Y2MoCo2 (Immm) | BEEF-vdW | volume 18.9 Å³ per atom
NdCuGa3 (I4mm) | WC | DOS within ~0.2 eV of E$_{F}$ 3.411 states/eV per atom | near-E$_{F}$ spin polarization 90.78 % | largest on-site spin moment 3.252 Bohr magnetons [measured: ordered moment = 2.33 μB (single crystal, for Nd, 0.3 K, single-crystal neutron diffraction)]
Co$_{3}$FeNi$_{2}$ (P3m1) | PBEsol+DMFT | largest persistent d-electron local moment in the paramagnet 1.308 Bohr magnetons | maximum instantaneous local moment of a d shell 2.192 Bohr magnetons | quasiparticle mass enhancement 2.190
In$_{2}$Al$_{4}$As$_{3}$P$_{3}$ (P3m1), +1.5% (0001) biaxial strain | DFT-PBEsol | volume 23.8 Å³ per atom